1. InSb2S4Cl (C2/m), on the r2SCAN+rVV10 structure: G0W0 from PBE theoretical minimum direct band gap 2.26 eV [experiment: band gap 1.8 eV (UV-vis diffuse reflectance)]
2. gahnite (zinc aluminate): r²SCAN0 (remark: the highest of several) LO phonon frequency at Γ 862 cm-1
3. B2 cobalt aluminide (#221): HSE06+D3 elastic stiffness constant C33 302 GPa, elastic stiffness constant C44 170 GPa, elastic stiffness constant C66 170 GPa
4. spinel zinc gallate: DFT (PBE) (remark: without LO-TO splitting) highest optical phonon frequency at Γ 660 cm-1 [experiment: highest zone-centre phonon 714 cm⁻¹ (Raman)]
5. aragonite-type strontium carbonate: r²SCAN+rVV10 isotropic shear modulus 34.4 GPa, isotropic Young's modulus 88.4 GPa, isotropic Poisson ratio ν 0.286, elastic stiffness constant C11 79.2 GPa, elastic stiffness constant C12 36.9 GPa, elastic stiffness constant C13 49.0 GPa [experiment: shear modulus 32 GPa (strontianite (aragonite type), single crystal, 298 K, aggregate from single-crystal stiffnesses, Brillouin spectroscopy)]
6. monoclinic VLaI5O16 (#14), at the r2SCAN geometry: PBE0 theoretical band gap E_g 4.39 eV
7. tetragonal yttrium chromate(V) (#141): r²SCAN+D4 local spin moment on Cr 0.80 μ_B
8. Co2SiO4 (Pnma): optB86b-vdW local spin moment on Co 2.44 μ_B [experiment: ordered moment 3.3 μB (olivine, for Co, neutron diffraction)]
9. tetragonal neodymium vanadate (#141): HSE06+D3 (remark: 4f levels left out) theoretical minimum direct band gap 4.63 eV [experiment: optical gap 3.72 eV (zircon, single crystal, 298 K, direct, optical absorption)]
10. face-centered cubic rhodium: BEEF-vdW isotropic shear modulus 141 GPa, isotropic Young's modulus 352 GPa, isotropic Poisson ratio ν 0.251, elastic stiffness constant C11 375 GPa, elastic stiffness constant C12 166 GPa, elastic stiffness constant C13 166 GPa [experiment: shear modulus 150 GPa (fcc, 293 K), Young's modulus 386 GPa (fcc), Poisson's ratio 0.26 (polycrystal, 295 K), C11 413 GPa (fcc, 300 K), C12 194 GPa (single crystal)]
11. rock-salt strontium telluride (#225), geometry optimized at the r²SCAN+rVV10 level: G0W0 from PBE theoretical minimum direct band gap 3.86 eV [experiment: smallest direct gap 3.6 eV (optical spectroscopy)]
12. NZP-type RbTi2P3O12: HSEsol bulk modulus B_0 137 GPa [experiment: bulk modulus 104 GPa (R-3c, single crystal, high-pressure single-crystal XRD)]
13. B2 cesium iodide: r²SCAN+rVV10 (remark: without LO-TO splitting) highest optical phonon frequency at Γ 66 cm-1 [experiment: highest zone-centre phonon 63.71 cm⁻¹ (measured phonon dispersion)]
14. wolframite-type magnesium tungstate: DFT (PBEsol) (remark: without LO-TO splitting) highest optical phonon frequency at Γ 902 cm-1 [experiment: highest zone-centre phonon 916.8 cm⁻¹ (wolframite, single crystal, Raman scattering)]
15. orthorhombic CdEuGeSe4 (#40): rVV10 E_f -0.85 eV/atom
16. hexagonal cesium manganese bromide (#194): PBE+U local spin moment on Mn 4.57 μ_B [experiment: ordered moment 3.5 μB (CsNiCl3 type, for Mn, 4.5 K)]